DFT results

Formula  Symmetry  System  Functional  Remark  Result  observed
SnHgCu$_2$SeS$_2$Te  Cm  -  r2SCAN  -  bulk modulus 61 GPa  -
Se2S  C2  -  M06-SX  -  calculated E$_{gap}$ 2.44 eV  -
carbon dioxide  R-3m  under 1.5 GPa  r2SCAN+rVV10  -  atomic volume 12.1 A^3/atom  CO2 (Pa-3) at ambient pressure: volume 14.82 Å³/atom (150 K, diffraction)
CuSn2O3  P4mm  +1.5% uniaxial strain along [110]  r2SCAN+D3(BJ)  -  a 3.827 Å; c lattice constant 13.13 Å; density ρ 6.026 g/cc; average nearest-neighbor distance 2.085 Å; shortest center-to-vertex distance in the Sn coordination polyhedron 2.203 Å; largest Sn–ligand distance in the first coordination shell 2.244 Å  -
TiSn$_2$Se$_3$Te$_3$  Cm  -  rev-vdW-DF2  -  density of electronic states g(E) within roughly 0.2 eV on either side of the Fermi level 0.355 states/eV per atom  -
Al$_4$Si$_2$SeS  Aem2  -  HSE06  -  formation energy per atom -0.37 eV atom⁻¹  -
CrAu2Ni  I-4m2  -  PBEsol  -  density of electronic states g(E) within roughly 0.4 eV on either side of the Fermi level 0.896 states/eV per atom; largest local magnetic moment (spin contribution) 3.145 μB  -
PdCo$_2$CrN  P4/mmm  +1.6% [001] uniaxial strain  PET-OMat-S (machine-learned potential)  -  atomic volume 11.2 A^3/atom  -
Al$_4$Ni$_2$CoW  P4/mmm  -  MS-B86bl  -  density of electronic states g(E) within roughly 0.2 eV on either side of the Fermi level 0.400 states/eV per atom; degree of spin polarisation around E$_F$ -4.82 %; largest local magnetic moment (spin contribution) 1.221 μB  -
ZnCdSn4O6  Pm  -  HSE06  -  calculated E$_{gap}$ 1.04 eV  -
C$_4$Cl$_3$CoO$_4$Ge  R3  under 2 GPa  HSE06+D3(BJ)  without LO-TO splitting  highest phonon wavenumber at q = 0 (without LO–TO splitting) 2244 cm^-1  -
C$_{34}$H$_{16}$  P2$_1$/c  under biaxial strain of -2.25% in the (001) plane  HSE06+D3  -  largest C–ligand distance in the first coordination shell 1.457 Å  -
chloranil (C$_6$Cl$_4$O$_2$)  -  -  r2SCAN+D3(BJ)  -  shortest center-to-vertex distance in the C coordination polyhedron 1.212 Å; largest C–ligand distance in the first coordination shell 1.486 Å  -
TiHf$_2$SiO$_8$  Cmm2  -  PBEsol  -  calculated E$_{gap}$ 2.11 eV  -
ZnLaCsF$_6$  P312  -  PBEsol  -  atomic volume 21.2 A^3/atom  -
NaICl$_2$  P6$_3$/mmc  -  evGW@r2SCAN  -  calculated E$_{gap}$ 5.07 eV  -
ytterbium diiodide  Pnma  -  DD-r2SCANH  4f levels left out  calculated E$_{gap}$ 5.06 eV  -
Ni$_6$Ti$_7$  R-3m  -  HSE06  -  density of electronic states g(E) within roughly 0.4 eV on either side of the Fermi level 0.832 states/eV per atom  -
Al$_2$GeSe  I-42d  under biaxial strain of -2.4% in the (001) plane  HSE06  -  calculated lowest direct bandgap 2.057 eV; hole effective mass (harmonic mean over directions) 0.435 m_e; strain energy E$_s$ 9.275 meV atom⁻¹; mean in-plane normal stress in the tension-positive convention -2.598 GPa  -
demicheleite-(Cl) (bismuth thiochloride)  Pnma  -  PET-MAD-S 1.6+D3(BJ) (machine-learned potential)  -  atomic volume 25.8 A^3/atom  volume 25.33 Å³/atom (diffraction)
C$_4$H$_{10}$Br$_2$CuN$_{10}$  P-1  under 4 GPa  rVV10  without LO-TO splitting  highest phonon wavenumber at q = 0 (without LO–TO splitting) 3326 cm^-1  -
AgCuSiSSe$_2$  P2$_1$  -  HSE06  -  atomic volume 21.7 A^3/atom  -
Bi$_3$Ga$_2$AlCd$_3$Te$_3$  Cc  -  HSE06  doubtful: it includes the strain energy of another functional's geometry  relative energy vs. the Cm ordering with 67% heteroatomic pairs -0.069 meV atom⁻¹  -
tetrafluorogermane  I-43m  -  r2SCAN+D3(BJ)  doubtful: two programs disagree under rev-vdW-DF2  atomic volume 14.5 A^3/atom  volume 16.50 Å³/atom (diffraction)
LiVS2  C2/m  -  PBEsol  -  density of electronic states g(E) within roughly 0.4 eV on either side of the Fermi level 0.555 states/eV per atom; largest local magnetic moment (spin contribution) 0.915 μB  -
Cu3Au-type Ni$_3$Pt  -  [110]–[001] shear strain: +3.6%  MVS  -  density of electronic states g(E) within roughly 0.2 eV on either side of the Fermi level 1.419 states/eV per atom; mean magnitude of the group velocity on the Fermi surface 2.786 10⁵ m/s; degree of spin polarisation around E$_F$ -80.00 %; largest local magnetic moment (spin contribution) 0.838 μB  -
Mg$_8$S$_5$Se$_2$Te  P3m1  -  WC  doubtful: it includes the strain energy of another functional's geometry  formation energy per atom -1.33 eV atom⁻¹  -
Sc$_5$Zr$_3$Mg$_6$  Amm2  ordered Amm2 structure with 50% unlike-atom pairs  PBEsol  -  formation energy per atom -0.05 eV atom⁻¹  -
NiCo$_6$Fe$_2$Sc$_3$  R-3m  -  PET-OMat-S (machine-learned potential)  -  atomic volume 13.3 A^3/atom  -
Cd$_8$S$_5$Se$_2$Te  P3m1  -  r2SCAN  -  formation energy per atom -0.73 eV atom⁻¹  -
MoCuF$_6$  R-3  -  PBEsol  -  formation energy per atom -2.12 eV atom⁻¹  -
AlCo$_6$Rh  P-6m2  -  vdW-DF2  -  formation energy per atom -0.09 eV atom⁻¹  -